## Ca5Pt2Sn (space group I4/mcm), interstitial H
r2SCAN meta-GGA results
binding energy of one added H atom: 0.91 eV
volume that one added H atom takes up: -5.5 Å³
change of the cell's net moment with one H atom added: 0.00 μB

## 3R-AgRhO2
r2SCAN+rVV10 results
volume: 13 Å³/atom

## hexagonal intermetallic Ir3Ga (space group P63/mmc, #194)
a learned potential, on a structure that the potential relaxed and DFT didn't results
volume by a learned potential, on a structure that it relaxed and DFT didn't: 14.10 Å³ per atom
formation energy by a learned potential, on a structure that it relaxed and DFT didn't: -0.091 eV per atom
energy above rivals by a learned potential, on a structure that it relaxed and DFT didn't: 146 meV per atom

## inverse perovskite LiSrH3 (space group Pm-3m, #221)
r2SCAN+rVV10 results
density: 3.00 g/cm³
energy above competing phases: -27 meV/atom
cohesive energy: 2.75 eV/atom
lab value: density = 2.877 g/cm³ (perovskite, X-ray powder diffraction)

## tetragonal intermetallic ThCu4Al8 (space group I4/mmm, #139)
r2SCAN meta-GGA results
formation energy: -0.3 eV/atom

## VV⁰ in 3C-SiC with back Sn at (−0.2, −0.2, −0.2)% strain
Our DFT code (PBE, 216 sites) results
zero-field splitting D: 955.9 MHz
contact coupling a of ¹³C at C1: 80.4 MHz
dipolar coupling b of ¹³C at C1: 19.1 MHz

## HfO2: the (−111) surface of monoclinic HfO2 with 1 C, 1 O and 2 H added, structure 5c2868
Our DFT code (PBEsol) results
energy from the start: -1.37 eV

## hexagonal strontium silver arsenide (SrAgAs) (space group P63/mmc, #194), (10-12) slab
DFT (PBE) results
surface energy: 0.6 J/m2

## Si: silicon with 1 P and 2 Sb added, and 4 Si removed, in charge state +2, structure aae23e
Our DFT code (PBEsol) results
energy from the start: 0.36 eV

## rhombohedral sodium lutetium sulfide (NaLuS2) (space group R-3m, #166), (10-14) slab
r2SCAN meta-GGA results
ionization potential: 5.4 eV

## 3R-Nb2CS2
r2SCAN+rVV10 results
density: 5.47 g/cm³
cohesive energy: 6.50 eV/atom
states at Fermi level: 0.16 per eV per atom

## powellite (CaMoO4)
r2SCAN meta-GGA results
density: 4.27 g/cm³
energy above competing phases: -186 meV/atom
cohesive energy: 5.93 eV/atom
lab value: density = 4.23 g/cm³ (powellite)

## trigonal zinc selenide (ZnSe) (space group P-3m1, #164)
r2SCAN+rVV10 results
magnetic moment: 0.0 μB/atom

## OV⁰ in 3C-SiC with cap Sn+Sn+Sn at (+0.8, +0.8, −1.5)% strain
ΔSCF r2SCAN with Berry-phase dipoles results
Stark dipole along z: 0.0584 D

## 3 um of 2H-AlN at a doping level of 1E16/cm3
Band-to-band tunnelling model with HSE06 gap and PBE momentum matrix elements results
log10 of the tunnelling current at breakdown: -11.3 A/cm²

## Ge, doped with 10^20.45 cm⁻³ Ga, grown at 450 °C
HSE (25% exact exchange in Si, 33% in Ge) defect energies in mass action results
log10 of the holes per cm³: 20.45

## tetragonal Ca2AsBr (space group I41/amd, #141)
r2SCAN meta-GGA results
formation energy: -1.8 eV/atom

## trigonal cesium lithium zinc antimonide (CsLiZn2Sb2) (space group P-3m1, #164), face: (0 0 1)
a learned potential, on slabs that it relaxed and DFT didn't results
mean surface energy of the equilibrium shape, from slabs that a learned potential relaxed and DFT didn't: 0.42 J/m²
share of the equilibrium shape on its main form of face, from slabs that a learned potential relaxed and DFT didn't: 37 %
flatness of the equilibrium shape, from slabs that a learned potential relaxed and DFT didn't: 1
elongation of the equilibrium shape, from slabs that a learned potential relaxed and DFT didn't: 1.05
sphericity of the equilibrium shape, from slabs that a learned potential relaxed and DFT didn't: 0.93
share of the equilibrium shape on {001}, from slabs that a learned potential relaxed and DFT didn't: 19 %

## orthorhombic intermetallic BaAgBi (space group Pmmn, #59)
r2SCAN+rVV10 results
volume: 33 Å³/atom
lab value: BaAgBi (P63/mmc): volume = 32.17 Å³/atom (293 K, diffraction)

## cubic protactinium silicide (Pa3Si) (space group Pm-3m, #221)
DFT (PBE) results
volume: 22 Å³/atom

## Ag5Au3Sn4O12 (space group P-62m), (11-21) surface
r2SCAN meta-GGA results
surface energy: 1.0 J/m2

## rhombohedral RuCO3 (space group R-3c, #167)
r2SCAN meta-GGA results
calculated band gap: 1.5 eV

## orthorhombic ThOs2SiC (space group Cmcm, #63), H interstitial defect (H_i)
r2SCAN meta-GGA results
binding energy of one added H atom: -0.62 eV
volume that one added H atom takes up: 2.6 Å³
change of the cell's net moment with one H atom added: 0.00 μB

## trigonal cobalt aluminum silicide (Co2AlSi2) (space group P-3m1, #164)
BEEF-vdW results
formation energy: -0.5 eV/atom

## orthorhombic lanthanum titanium tin antimonide (LaTi3SnSb3) (space group Fmmm, #69)
r2SCAN, with faces that a learned potential relaxed and DFT didn't results
formation energy of a 5 nm particle, from slabs that a learned potential relaxed and DFT didn't: -0.527 eV per atom

## orthorhombic palladium platinum tin phosphide (Pd4PtSnP) (space group Pmm2, #25)
r2SCAN meta-GGA results
magnetic moment: 0.0 μB/atom

## tetragonal sodium lithium tantalum selenide (NaLi2TaSe4) (space group P-42m, #111), H interstitial defect (H_i)
the study of a defect in HSE06 (on r2SCAN+rVV10's structures) results
defect's acceptor level by HSE06, above the valence-band top: 2.08 eV
defect's deepest level by HSE06, from the nearer band edge: 1.34 eV
interstitial hydrogen's donor level below the conduction-band bottom, by HSE06: 1.34 eV

## B2 LaS
r2SCAN meta-GGA results
magnetic moment: 0.3 μB/atom

## tetragonal lutetium ruthenium boride (LuRu4B4) (space group I41/acd, #142)
r2SCAN meta-GGA results
magnetic moment: 0.0 μB/atom

## tetragonal intermetallic LiMgPd (space group P4mm, #99)
r2SCAN meta-GGA results
calculated band gap: 0.0 eV

## 20 µm of 2H-C, doped to 2e15 cm⁻³
VASP (PBE) results
remark: an upper limit
log10 of the tunnelling current at breakdown: -20 A/cm²

## cubic Laves phase YIr2
DFT (PBE) results
magnetic moment: 0.0 μB/atom